Calculated properties

Experimentally, K (Im-3m) has a C44 of 1.88 GPa (single crystal) and a Poisson's ratio of 0.35 (bcc, 298 K, annealed). At the GGA-PBE level, bcc K shows an elastic stiffness coefficient c44 of 2.57 GPa and a VRH Poisson's ratio of 0.356.

When Cu (Fm-3m) is measured, the C44 is 75.7 GPa (single crystal, 298 K), the Poisson's ratio is 0.36 (>99.95% purity), the longitudinal speed of sound is 4759 m/s (fcc, bulk waves), the transverse speed of sound is 2250 m/s (polycrystal, ultrasonic) and the Debye temperature is 343 K (calorimetric, low temperature). At the LDA level, Cu shows an elastic stiffness coefficient c44 of 114.3 GPa, a VRH Poisson's ratio of 0.341, a polycrystalline longitudinal sound velocity of 5.534 km/s, a polycrystalline shear wave velocity of 2.716 km/s and a Debye temperature (elastic) of 409.6 K.

At the PET-MAD-S 1.6 (machine-learned potential) level, BaPd2PGe (P4mm) shows an elastic stiffness coefficient c44 of 49.88 GPa.

At the GFN1-xTB (tight binding) level, B2NP (P-6m2) (remark: doubtful: it relaxed to a cell whose proportions differ from the given one's by over 8%) shows an elastic stiffness coefficient c44 of 4.24 GPa and a VRH Poisson's ratio of 0.419.